First-principles data

[DFT (PBE)] RbF (rubidium fluoride) (space group Fm-3m, cubic), (001)-oriented surface, d_slab = 8.2 Å: ionisation energy = 5.63 eV
[MACE-MPA-0 (machine-learned potential)] Ga3Al2As2Sb3 (space group Cm, monoclinic): mean atomic volume = 27.1 Å³ per atom
[GFN1-xTB (tight binding)] Ge3Si5 (space group P3m1): calculated largest spacing between adjacent energy levels near the Fermi level = 0.276 eV, calculated E_LUMO − E_HOMO = 0.276 eV
[PET-OMat-S (machine-learned potential)] NiAl3 (nickel trialuminide) (space group R-3m, rhombohedral), (11-20)-oriented surface, d_slab = 7.1 Å: surface energy σ = 1.22 J m⁻²
[DFT (PBE)] MgZnHf2O6 (magnesium zinc hafnium oxide) (space group R3, rhombohedral), neutral Hf vacancy (V_Hf) (site 2 of 2), 40-atom cell, μi = μi(pure element): ΔEf = 15.63 eV
[DFT (PBEsol)] ZrTaC2 (zirconium tantalum carbide) (space group R-3m, rhombohedral): a = 3.208 Å, unit-cell parameter c = 15.80 Å
[DFT-LDA] 9R-zinc sulfide (11-20) surface, d_slab = 7.7 Å: CBM depth below vacuum = 3.49 eV [experiment: ZnS (phase not stated): electron affinity 3.9 eV (300 K)]
[PET-OMat-S (machine-learned potential)] CrTaO4 (chromium tantalate) (space group Cmmm, orthorhombic): GH = 94.48 GPa, aggregate Young's modulus Y (VRH) = 245.7 GPa, ν_VRH = 0.300, longitudinal sound speed in the polycrystalline material = 6.739 km/s, transverse acoustic velocity vT in polycrystalline form = 3.602 km/s, Debye characteristic temperature from elastic data = 534.0 K [experiment: CrTaO4 (alloy, P42/mnm): shear modulus 107 GPa, Young's modulus 268 GPa]